At the r²SCAN+D3(BJ) level, LaPtI (P-3m1) shows a calculated minimum direct energy gap of 1.393 eV. According to DFT-HSE06, Mg2CdZn2Se5 (Imm2) has a calculated minimum direct energy gap of 2.395 eV. According to DFT-HSE06, SrHOBr (C2/m) has a calculated minimum direct energy gap of 5.686 eV. At the HSEsol level, Ga2S2Te (Cc) shows a calculated minimum direct energy gap of 2.585 eV and a reciprocal of the direction-averaged inverse hole effective mass of 0.639 m_e. At the BEEF-vdW level, the CaZnGe(11-20) surface (P6_3/mmc) (d_slab = 8.5 Å) shows a calculated minimum direct energy gap of 0.156 eV. According to DFT-r2SCAN, the CsAgBr2(100) surface (P4/nmm) (d_slab = 10.4 Å) has a calculated minimum direct energy gap of 2.961 eV. At the DFT-PBEsol level, the In3AsS3(010) surface (Cm) (d_slab = 4.0 Å) shows a calculated minimum direct energy gap of 1.553 eV. At the DFT-PBEsol level, ZrNH (F-43m) shows a calculated minimum direct energy gap of 1.774 eV. At the DFT-HSE06 level, the RuSbAs(010) surface (P2_1/c) (d_slab = 12.8 Å) shows a calculated minimum direct energy gap of 0.666 eV. According to DFT-HSE06, the Cs3Rb2I5(100) surface (C2/m) (d_slab = 15.3 Å) has a calculated minimum direct energy gap of 3.820 eV. According to SCAN+rVV10, the (11-20) surface of SrCaNCl (R3m) (7.5 Å film) has a calculated minimum direct energy gap of 1.303 eV. At the AM05 level, the (001) surface of GeSiO4 (P21/c) (9.4 Å film) shows a calculated minimum direct energy gap of 2.560 eV. Measurements on Cd0.5Zn0.5S0.5Se0.5 (wurtzite, P63mc) find a band gap of 2.43 eV (film, 300 K, optical transmission). At the DFT-HSE06 level, the CdZnSSe(100) surface (Pmn2_1) (d_slab = 8.1 Å) shows a calculated minimum direct energy gap of 2.912 eV. At the DFT-PBEsol level, the MgBeCd2Te4(010) surface (Cm) (d_slab = 6.6 Å) shows a calculated minimum direct energy gap of 1.838 eV. According to DFT-PBEsol, the Al2SiS(110) surface (I-42d) (d_slab = 7.8 Å) has a calculated minimum direct energy gap of 0.760 eV. At the sX-LDA level, a sheet of TeS2 (C2) (4 layers) shows a calculated minimum direct energy gap of 2.175 eV. At the HSE03 level, CsRbPdS2 (Imm2) shows a calculated minimum direct energy gap of 2.497 eV and a reciprocal of the direction-averaged inverse hole effective mass of 1.186 m_e. At the r²SCAN-L level, CaZnP (C2/m) shows a calculated minimum direct energy gap of 1.073 eV. According to DFT-HSE06, the (100) surface of Cd2ZnSeTe2 (Cmc21) (19.8 Å film) has a calculated minimum direct energy gap of 2.046 eV. At the HSE03 level, the (001) surface of HfSn2SiO8 (Immm) (10.0 Å film) shows a calculated minimum direct energy gap of 2.926 eV. At the DFT-PBEsol level, the (100) surface of InGa2As2Sb (Imm2) (6.3 Å film) (remark: doubtful: the gap is so narrow that the bands may be crossed or inverted) shows a calculated minimum direct energy gap of 0.620 eV. According to DFT-PBEsol, the laurionite-type BaHOCl(010) surface (d_slab = 7.1 Å) has a calculated minimum direct energy gap of 4.466 eV. According to HISS, the RuSeTe(001) surface (P2_13) (d_slab = 6.2 Å) has a calculated minimum direct energy gap of 2.129 eV. At the DFT-HSE06 level, KPbF2Br (Cmcm) shows a calculated minimum direct energy gap of 5.262 eV.